Computed values

tetragonal Mg2CdZnSe4 (space group I-42m, No. 121) was studied in DFT (r2SCAN), where its volume equals 25.9 Å³ per atom.
Within DFT (r2SCAN), orthorhombic HfRh5 (space group Cmmm, No. 65) (at 2 GPa) is found to have a density of states within about 0.2 eV of the Fermi level of 1.050 states/eV per atom.
Within DFT (PBEsol), monoclinic Ru2CuAl6 (space group C2/m, No. 12) (+2.4% uniaxial deformation along [100]) is found to have a density of states within about 0.2 eV of the Fermi level of 0.218 states/eV per atom, an energy relative to the unstrained cell of 4.451 meV/atom and a uniaxial stress, positive in tension of 4.183 GPa.
BaReF6 (space group R-3m) was studied in DD-RSH-CAM, where its calculated band gap equals 7.69 eV.
Within hybrid DFT (HSE06), orthorhombic ZrTiCu (space group Cmmm, No. 65) is found to have a formation energy of -0.07 eV per atom.
trigonal Ga6Te2Se3S (space group P3m1, No. 156) was studied in DFT (LDA), where its calculated band gap equals 0.28 eV.
tetragonal CaLaAuGa (space group P4_2/mmc, No. 131) was studied in DFT (r2SCAN), where its density equals 7.210 g/cm³ and its mean distance to the nearest neighbour equals 3.220 Å.
tetragonal CaMnO2 (space group P4/mmm, No. 123) (↑↑↓↓ spin order) was studied in optPBE-vdW, where its density of states within about 0.4 eV of the Fermi level equals 0.248 states/eV per atom, its largest spin moment on one atom equals 3.163 μB and its energy relative to the parallel start equals -24.66 meV per Mn atom.
orthorhombic Gd2Pd3Pb2 (space group Pbam, No. 55) was studied in PBE+U, where its formation energy equals -0.53 eV per atom.
Within PET-OMat-S (machine-learned potential), orthorhombic VSnS3Se (space group Ima2, No. 46) ((001) plane strained biaxially by +1%) is found to have an energy relative to the unstrained cell of 0.701 meV/atom and a mean in-plane stress, positive in tension of 0.469 GPa.
trigonal RbAlSe2O8 (space group P-3m1, No. 164) (at 4 GPa) was studied in DFT (r2SCAN), where its electron effective mass equals 0.50 electron masses.
Ta3Tl2S6 (space group R32) was studied in PET-MAD-S 1.6 (machine-learned potential), where its elastic constant C44 equals 14.80 GPa, its Poisson's ratio (Hill average) equals 0.275, its longitudinal speed of sound in a polycrystal equals 3.509 km/s, its transverse speed of sound in a polycrystal equals 1.953 km/s and its elastic Debye temperature equals 231.0 K.
tetragonal La2Pt4InPb3 (space group P-4m2, No. 115) was studied in AM05, where its density of states within about 0.2 eV of the Fermi level equals 0.591 states/eV per atom.
Cu2Sn (space group P63/mmc) was studied in DFT (r2SCAN), where its density equals 8.681 g/cm³, its mean distance to the nearest neighbour equals 2.627 Å, its lattice constant a equals 4.441 Å, its lattice constant c equals 5.506 Å and its mean distance from the Sn site to its 11 nearest neighbours equals 2.787 Å.
monoclinic Pb7S5Se2 (space group C2/m, No. 12) was studied in DFT (r2SCAN) (remark: doubtful), where its hole mass (harmonic mean over directions) equals 0.148 m_e.
Within TM, tetragonal NiCuAl2 (space group P4/mmm, No. 123) ((001) plane strained biaxially by -1%) is found to have a volume of 12.1 Å³ per atom.
triclinic Ag4Zn2Si2SeSTe6 (space group P1, No. 1) (same cell size and shape as Ag4Cd2Si2SeSTe6) was studied in PBE0 (remark: doubtful), where its calculated smallest direct gap equals 1.319 eV.
monoclinic Sr2IrZn (space group P2_1/m, No. 11) was studied in DFT (r2SCAN), where its volume equals 27.8 Å³ per atom.
monoclinic C8H7NTe2 (space group P2_1, No. 4) was studied in HSE06+D3, where its density equals 2.511 g/cm³, its mean distance to the nearest neighbour equals 1.213 Å, its lattice constant a equals 4.155 Å, its lattice constant b equals 7.522 Å, its lattice constant c equals 15.76 Å and its β of the conventional cell equals 90.34 °.
monoclinic NiPtAg4Cu10 (space group Pm, No. 6) (-1.5% uniaxial deformation along [001]) was studied in r²SCAN+SOC, where its density of states within about 0.4 eV of the Fermi level equals 0.374 states/eV per atom.
Within optB88-vdW, rhombohedral perovskite LaNiO3 (+1.2% uniaxial deformation along [1-100]) (remark: doubtful: the differences between the cells may be largely numerical noise or rounding) is found to have a density of states within about 0.2 eV of the Fermi level of 0.315 states/eV per atom.
monoclinic V2Cr2C3 (space group C2/m, No. 12) was studied in MACE-MPA-0 (machine-learned potential), where its volume equals 9.5 Å³ per atom.
Within DFT (r2SCAN), tetragonal ZrCrIr6 (space group P4/mmm, No. 123) is found to have a density of 18.24 g/cm³, a mean distance to the nearest neighbour of 2.688 Å, a lattice constant a of 5.523 Å, a lattice constant c of 3.869 Å and a mean distance from the Zr site to its 12 nearest neighbours of 2.794 Å.
Within DFT (LDA), Hf2V3Rh (space group R-3m) is found to have a density of states within about 0.2 eV of the Fermi level of 0.729 states/eV per atom.
tetragonal ZnB2O4 (space group I4/m, No. 87) was studied in DFT (PBEsol), where its elastic constant C13 equals 1.82 GPa, its elastic constant C33 equals 413.1 GPa, its elastic constant C44 equals 26.65 GPa, its Poisson's ratio (Hill average) equals 0.175, its longitudinal speed of sound in a polycrystal equals 5.809 km/s and its transverse speed of sound in a polycrystal equals 3.644 km/s.
Within DFT (r2SCAN), orthorhombic WMoIrCu (space group Pmm2, No. 25) is found to have a lattice constant a of 2.729 Å, a lattice constant b of 4.373 Å, a lattice constant c of 4.810 Å, a density of 15.49 g/cm³, a mean distance to the nearest neighbour of 2.692 Å and a shortest distance from Ir to its first shell of neighbours of 2.678 Å.
Within DFT (r2SCAN), triclinic CuFeCl3Br (space group P1, No. 1) (remark: doubtful) is found to have a hole mass (harmonic mean over directions) of 2.701 m_e.
Within DFT (PBEsol), PuB6 (space group P4/mmm) is found to have a magnetic moment of 0.00 μB per atom.
Within HSEsol, NiPS3 (space group C2/m) (+3% uniaxial strain along [100], other dimensions held) is found to have a calculated band gap of 2.68 eV. Measurements on NiPS3 (C2/m) find an optical gap of 1.8 eV (roughly, the onset of absorption above weak d–d peaks, between 10 and 400 K, by spectroscopic ellipsometry, on a single crystal).
Within hybrid DFT (HSE06), Ba5Sb2OSe (space group P4/mmm) is found to have a calculated smallest direct gap of 1.166 eV, a shear modulus (Hill average) of 21.71 GPa, a Young's modulus (Hill average) of 54.27 GPa, an elastic constant C11 of 69.85 GPa, an elastic constant C12 of 18.97 GPa and an elastic constant C13 of 20.07 GPa.
Within hybrid DFT (HSE06), monoclinic SrCaAgMg (space group Pm, No. 6) is found to have a density of states within about 0.4 eV of the Fermi level of 0.614 states/eV per atom.
rhombohedral H6SeSBr2 (space group R3m, No. 160) ((0001) plane strained biaxially by -1%) was studied in HSE06+D3, where its calculated band gap equals 5.43 eV.